Calculated properties

Calculations on the Co-Pt-Cu compound CoPt₂Cu (Pmmm, #47) with EAM (force field) yield a softest optical mode frequency at q = 0 (negative if unstable) of 71.44 cm^-1. With DFT-PBE, we obtain for GeSi₉ (R3m, #160) an E_f of 0.0 eV/atom. Calculations on Hf₂GeSiO₈ (I-4, #82) with DFT-PBEsol yield a calculated band gap of 4.5 eV. Calculations on Ti₂SiGeO₈ (Imm2, #44) (-1% isotropic strain within the (001) plane) with rigid-ion Morse (force field) yield a strain energy of 2.693 meV/atom and an avg. in-plane stress (+ = tension) of -4.573 GPa. With GFN1-xTB (tight binding), we obtain for beta-CuCl (-1.5% isotropic strain within the (0001) plane) a strain energy of 2.119 meV/atom and an avg. in-plane stress (+ = tension) of -1.076 GPa. Calculations on ruthenium zirconium sulfide (RuZrS₄) (Cmmm, #65) (at 2.5 GPa) with MACE-MPA-0 (machine-learned potential) yield a volume of 20 Å³/atom. Calculations on cubic SrRuO₃ with DFT-PBE yield a volume of 12 Å³/atom. In the lab, SrRuO3 (Pnma) shows a volume of 12.08 Å³/atom (diffraction). With DFT-r2SCAN, we obtain for magnesium nickel telluride (MgNiTe₂) (P-4m2, #115) (remark: doubtful: it includes the strain energy of another functional's geometry) an E_f of -0.4 eV/atom.